DFT results

Compound	Symmetry	Case	Theory	Cell volume per atom [Å3/atom]	experimental value
ZnCdMgS3	P3m1	-	MACE-MPA-0+D3(BJ) (machine-learned potential)	22.3	-
Ge2N2O	Cmc21	-	PBE	14.4	volume = 13.68 Å³/atom (diffraction)
InB5Al2N8	I-4m2	-	PET-OMat-S (machine-learned potential)	8.3	-
AlIrRuTi	P4mm	-	r2SCAN	14.0	-
ordered Si0.5Ge0.5O2	I-4m2	-	PBEsol	9.7	-
ordered Ge0.5Sn0.5O	P4mm	at 2 GPa	PBEsol+U+D3(BJ)	14.1	-
CuCrO2	R-3m	at 6 GPa	PBE	10.8	CuCrO2 (R-3m) at ambient pressure: volume = 10.91 Å³/atom (diffraction)
Na2WO4	Fd-3m	-4.5% uniaxial strain along [111]	PBEsol	13.3	unstrained Na2WO4 (Fd-3m): volume = 13.59 Å³/atom (298 K, diffraction)